Experimentally, Ca2N (R-3m) has a volume of 24.02 Å³/atom (298 K, diffraction). With r2SCAN+D3(BJ), we obtain for Ca2N (dicalcium nitride) in R-3m, #166 a mean atomic volume of 23.6 Å3/atom.
Calculations on the magnesium iridium nickel carbide Mg2Ir5NiC2 in P4/mbm, #127 with PBE yield a mean atomic volume of 12.7 Å3/atom.
Calculations on the cadmium zinc sulfide CdZn2S3 in I-4m2, #119 (biaxial ε_∥ = +2%, (001) plane) with Stillinger-Weber (force field) yield a mean atomic volume of 21.7 Å3/atom.
Calculations on the lead calcium tin oxide PbCaSn2O6 in P4/mmm, #123 with HSE06@PBE yield a calculated minimum direct band gap of 3.400 eV.
With SevenNet-l3i5 (machine-learned potential), we obtain for the scandium indium oxide ScInO3 in R3c, #161 a minimum optical phonon frequency ω_min at the Γ point (imaginary modes negative) of 134.0 cm^-1.
With PBEsol, we obtain for InGaPSb in R3m (+1.5% uniaxial strain along [0001]) a lattice parameter a of 4.195 angstrom, a c lattice constant of 21.45 angstrom, a density of 5.142 g cm⁻³, a mean nearest-neighbor separation of 2.560 angstrom, a shortest In–neighbor distance in the first coordination shell of 2.548 angstrom and a d_max from In to its first coordination shell of 2.734 angstrom.
With PBEsol, we obtain for Ag5AuSn2 in Amm2 (on the lattice of Cu5AuSn2) a calculated band gap of 0.00 eV.
With PBE, we obtain for Ba2PbHf3O9 in P4/mmm (-1.5% biaxial strain in the (110) plane) a calculated minimum direct band gap of 3.578 eV.
Calculations on SnTiO2Se in Pmm2, #25 with SevenNet-0 (machine-learned potential) (remark: doubtful: it relaxed to a cell whose proportions differ from the given one's by over 8%) yield a formation enthalpy of -1.65 eV atom⁻¹.
Calculations on KBiGe2P4 in I-4, #82 with PBE (remark: doubtful: the gap is so narrow that the bands may be inverted) yield a hole eff. mass (directional harmonic avg.) of 0.599 mₑ.
Calculations on the strontium zirconium titanium oxide Sr2ZrTiO6 in P4/mcc, #124 (biaxial ε_∥ = +3%, (001) plane) with PET-OMAD-S (machine-learned potential) yield a mean atomic volume of 13.3 Å3/atom.
With PBE+D3(BJ), we obtain for Bi6TeSe5 in P3m1, #156 (biaxially strained by +2% in the (0001) plane, cell otherwise fixed) a mean nearest-neighbor separation of 2.990 angstrom, a shortest Te–neighbor distance in the first coordination shell of 3.074 angstrom and a d_max from Te to its first coordination shell of 3.074 angstrom.